Calculated properties

[r2SCAN meta-GGA] EuSn3 (space group P4/mmm, No. 123): computed electronic band gap = 0.0 eV
[HSEsol] TiSn2S3Se3 (space group P3m1), +2.4% biaxial strain in the (0001) plane (remark: doubtful: the step to a band edge, which was taken from another method's bands, may not hold here): computed electronic band gap = 0.9 eV
[DFT (PBE)] Pt3NiSi4 (space group Cmc21), -3% biaxial strain in the (001) plane, other dimensions held: computed electronic band gap = 0.0 eV
[GW (G₀W₀@LDA)] wurtzite AlP: computed electronic band gap = 2.8 eV; vs measured: AlP (F-43m): band gap = 2.42 eV (298 K)
[revPBE] Ga4P3Bi (space group P-4m2, No. 115): computed electronic band gap = 0.0 eV
[HSE06 hybrid DFT] YbMg2SbBi (space group P3m1, No. 156), under uniaxial strain of -2.25% in the [0001] direction, other dimensions fixed (remark: 4f levels left out): computed electronic band gap = 1.0 eV
[r2SCAN meta-GGA] Bi2O3 (space group P-3m1, No. 164): computed electronic band gap = 1.5 eV; vs measured: Bi2O3 (δ): band gap = 2.75 eV (indirect)
[DFT (PBE)] Ba2OI2 (space group Cmmm, No. 65), uniaxially strained by -1% along [010]: computed electronic band gap = 2.7 eV
[GW (G₀W₀@LDA)] CuPt-ordered Ga2PAs: computed electronic band gap = 1.2 eV; vs measured: GaP0.5As0.5 (alloy, F-43m): band gap = 2.05 eV
[DFT (PBEsol)] YbPd2Pb2 (space group I4/mmm), at 4.5 GPa (remark: 4f levels left out): computed electronic band gap = 0.0 eV
[optB88-vdW] LiNbO3 (space group P21/c, No. 14): computed electronic band gap = 3.4 eV; vs measured: LiNbO3 (R3c): band gap = 4.0 eV (approximate value)
[HSE06 hybrid DFT] GaN: computed electronic band gap = 3.2 eV; vs measured: band gap = 3.3 eV (298 K)
[WC] ZrGe3O8 (space group Pmmm, No. 47): computed electronic band gap = 0.9 eV
[HSE06@PBE] beta-quartz SiO2: computed electronic band gap = 7.5 eV; vs measured: SiO2 (phase not stated): band gap = 9.0 eV (indirect)
[HSE06@PBE] SnO (space group Cmc21, No. 36): computed electronic band gap = 2.1 eV; vs measured: SnO (P4/nmm): band gap = 0.7 eV
[r2SCAN meta-GGA] HfZn2Ga (space group P4/mmm, No. 123): computed electronic band gap = 0.0 eV
[r2SCAN+D3(BJ)] HCl (space group I4mm, No. 107), under an applied pressure of 3 GPa: computed electronic band gap = 5.1 eV
[DFT-LDA] In2O3 (space group Pnma, No. 62): computed electronic band gap = 0.3 eV; vs measured: In2O3 (bixbyite): band gap = 2.7 eV (approximate, at zone centre, ARPES)
[LDA (VWN)] VN (space group P4/nmm, No. 129): computed electronic band gap = 0.0 eV; vs measured: VN (NaCl type, Fm-3m): band gap = 0 eV (a metal, no gap)
[PBE+D3(BJ)] Cs2HgSe2 (space group Pbam, No. 55): computed electronic band gap = 2.0 eV; vs measured: band gap = 2.9 eV (powder, diffuse reflectance)
[PBEsol+SOC] WSSe, sheet: computed electronic band gap = 1.5 eV
[revPBE] Al2PAs (space group P3m1, No. 156), lattice parameters set to Ga2PAs values: computed electronic band gap = 1.8 eV
[HSEsol] Ga3Sb2As (space group P3m1, No. 156): computed electronic band gap = 0.0 eV
[r2SCAN meta-GGA] tetragonal perovskite SrHfO3: computed electronic band gap = 4.6 eV; vs measured: SrHfO3 (cubic perovskite, Pm-3m): band gap = 6.1 eV